Simulation summary

orthorhombic silicon carbide (SiC) (Imm2, orthorhombic) was studied in GFN1-xTB (tight binding), where its volume equals 12.1 Å³ per atom. Experimentally, SiC (R3m) has a volume of 10.33 Å³/atom (diffraction).